* Cs2PaNpSe6 [No. 225]: HSE calculated energy gap 0.00 eV
* PGO [No. 143]: HSE calculated energy gap 3.53 eV; vs experiment: band gap = 3.2 eV (single crystal, approximate)
* C26H39Cl2N2O4Y [No. 5]: HSE calculated energy gap 4.05 eV
* C20H22B2N2O14 [No. 2]: r2SCAN+rVV10 calculated energy gap 2.92 eV
* Zr2Pd2AlBi [No. 122]: HSE calculated energy gap 0.70 eV
* Ti3Pd4As4 [No. 121]: HSE calculated energy gap 1.14 eV
* ZrVO4 [No. 109]: HSE calculated energy gap 2.11 eV
* Ca3LaP3 [No. 198]: HSE calculated energy gap 1.89 eV
* CsSnBrCl2 [I4/mcm]: HSE calculated energy gap 1.15 eV; vs experiment: CsSnBrCl2 (alloy, Pm-3m): band gap = 2.42 eV (diffuse reflectance)
* Nd3TaO7 [No. 63]: HSE (remark: 4f levels left out) calculated energy gap 4.97 eV
* TaNi2Se6 [C2/m]: HSE calculated energy gap 0.00 eV
* Ba3SrNi [No. 9]: r2SCAN+rVV10 calculated energy gap 0.00 eV
* Zr2AlAs [No. 38]: r²SCAN calculated energy gap 0.00 eV
* Ca2Cu3Ga5 [No. 115]: r²SCAN calculated energy gap 0.00 eV
* Rb6AuH3Cl2 [No. 12]: HSE calculated energy gap 3.52 eV
* CaNiSi [No. 14]: r²SCAN calculated energy gap 0.00 eV